Computed values

Crystal  Space group  Case  Functional  Remark  Result  expt.
hexagonal LaCl<sub>3</sub>  -  -  B3LYP  -  computed band gap 6.1 eV  band gap = 7.0 eV
ordered Sn<sub>0.25</sub>Si<sub>0.75</sub>C  #160  -  GGA-PBE  -  lowest optical phonon frequency at Γ (imaginary shown as negative) 113.2 cm^-1  -
FeCo  #221  -  LDA  -  density of electronic states g(E) within roughly 0.2 eV on either side of the Fermi level 0.893 states/eV per atom; spin polarization around the Fermi energy -69.62 %; maximum local spin moment 2.526 μB  ordered moment = 3 μB (B2, for Fe, ordered alloy, approximate value, polarised neutron diffraction)
InGa2NAs2  P3m1  neutral As vacancy (next to 4 Ga), 24-atom cell  GGA-PBEsol  -  mean radial displacement of the defect's first coordination shell (positive outward) -0.153 Å; largest atomic shift in the host crystal 0.669 Å  -
ordered Sb<sub>2</sub>S<sub>1.5</sub>Se<sub>1.5</sub>  #26  Se-site Te (TeSe) (5-fold site), 1 in 12  MACE-MPA-0+D3(BJ) (machine-learned potential)  -  substitution energy 0.5 eV  -
ScAlN2  P4/mmm  (110) surface, 6.5 Å film  PET-MAD-S 1.6 (machine-learned potential)  -  surface energy σ 1.3 J/m2  -
ThHg2  P63/mmc  -  GGA-PBEsol  -  ΔH<sub>f</sub> -0.4 eV per atom  -
ordered Sc<sub>0.5</sub>Ga<sub>0.5</sub>YN<sub>2</sub>  #6  -  LDA  -  average volume per atom 15 A^3/atom  -
ordered MoS<sub>1.25</sub>Se<sub>0.75</sub>  #156  neutral Se vacancy (VSe) (site 2 of 3), 36-atom cell  PBE+D3(BJ)  -  mean radial displacement of the defect's first coordination shell (positive outward) -0.029 Å; largest atomic shift in the host crystal 0.031 Å  -
HfGeO<sub>4</sub>(100) surface  #65  9.7 Å film  PBE0@PBE  -  CBM depth below vacuum 6.0 eV  -
ordered Sc<sub>0.5</sub>Ga<sub>0.5</sub>N  #166  -  SCAN  -  computed widest gap in the density of states around E<sub>F</sub> 1.910 eV; computed gap between the highest occupied and lowest unoccupied levels 1.910 eV  -
ordered Na<sub>0.75</sub>Li<sub>0.25</sub>C  #25  -  MACE-MPA-0+D3(BJ) (machine-learned potential)  -  ω<sub>max</sub>(Γ) of the simulation cell 1865 cm^-1  -
WS<sub>3</sub>  #130  isolated sheet, 3 layers  HSE06@PBE  -  computed band gap 1.6 eV  -
SnIn<sub>5</sub>(010) surface  #12  6.8 Å film  GGA-PBEsol  doubtful  mean NN distance 3.177 Å  -
Cu<sub>2</sub>AgPt(110) surface  #25  6.6 Å film  r²SCAN  doubtful  workfunction 4.8 eV  -
SiS2-type BeI<sub>2</sub>  -  -  PBE+D3(BJ)  -  computed widest gap in the density of states around E<sub>F</sub> 3.767 eV; computed gap between the highest occupied and lowest unoccupied levels 3.767 eV  -
Ge<sub>2</sub>BiSb<sub>3</sub>Te<sub>8</sub>  #6  isolated sheet, 1 layer  LDA  doubtful: it includes the strain energy of another functional's geometry  ΔH<sub>f</sub> 0.0 eV per atom  -
Si<sub>2</sub>CGe  #25  neutral C antisite on the Si site (CSi) (next to 2 Ge and 2 Si), 32-atom cell  GGA-PBE  -  density of electronic states g(E) within roughly 0.4 eV on either side of the Fermi level 0.108 states/eV per atom  -
TiAl2  -  (001) film, about 12 Å thick, with Ge for the outermost Al  WC  -  DOS at E<sub>F</sub> 0.560 states/eV per atom  -
TiRbCsF<sub>6</sub>  #156  -  GGA-PBE  doubtful: it includes the strain energy of another functional's geometry  ΔH<sub>f</sub> -3.2 eV per atom  -
ordered GaSe<sub>0.5</sub>S<sub>0.5</sub>  #8  isolated sheet, 1 layer  r2SCAN+D3(BJ)  -  computed band gap 2.6 eV  -
rock-salt HfC(110) surface  -  8.1 Å film  GGA-PBE  -  workfunction 3.7 eV  HfC (Fm-3m): work function = 3.47 eV (298 K)
LiPO<sub>2</sub>H<sub>2</sub>  #12  isolated sheet, 1 layer  PBE+D3(BJ)  -  computed E<sub>g</sub>^dir 5.393 eV  -
ordered Hf<sub>0.5</sub>Ti<sub>0.5</sub>Si<sub>2</sub>  #13  Ti-site Ta (TaTi), 1 in 4  rVV10  doubtful: it includes the strain energy of another functional's geometry  substitution energy 0.1 eV  -